Calculated properties

chalcopyrite FeCuS2 by r2SCAN → largest atomic moment 3.36 μB, magnetisation 0.00 T, lead of parallel spins over the best other order -391.6 meV per magnetic atom; vs experimental value: ordered moment 3.23 μB (chalcopyrite, tetragonal, for Fe, 300 K, powder neutron diffraction)
VFeO3 in C2/m by r2SCAN → largest atomic moment 3.53 μB, magnetisation 0.69 T, lead of parallel spins over the best other order -52 meV per magnetic atom; vs experimental value: VFeO3 (phase not stated): saturation moment per atom 0.03 μB (4.2 K, at 11 kG, weak net moment, vibrating coil magnetometer)
gamma-WFe2O6 by r2SCAN+U → largest atomic moment 3.80 μB, magnetisation 0.00 T, lead of parallel spins over the best other order -223.3 meV per magnetic atom
GaCr2C in R-3m by r2SCAN → largest atomic moment 1.88 μB, magnetisation 0.00 T, size of the spin polarisation at Fermi level 0.00 %, lead of parallel spins over the best other order -91 meV per magnetic atom
Co2Mn3Ge5 in C2 by r2SCAN (remark: the magnetic order is undecided) → largest atomic moment 3.78 μB, magnetisation 0.75 T, size of the spin polarisation at Fermi level 4 %, lead of parallel spins over the best other order -21 meV per magnetic atom
Ti2MnZnAl4 in P4/mmm by PBEsol → largest atomic moment 1.62 μB, magnetisation 0.00 T, size of the spin polarisation at Fermi level 0.00 %, lead of parallel spins over the best other order -11 meV per magnetic atom
Mg2Fe13V8O32 in C2/m by r2SCAN → largest atomic moment 3.55 μB, magnetisation 0.04 T, lead of parallel spins over the best other order -228 meV per magnetic atom
YAuRu2O6 in P4/nbm by r2SCAN → largest atomic moment 0.73 μB, magnetisation 0.00 T, lead of parallel spins over the best other order -67 meV per magnetic atom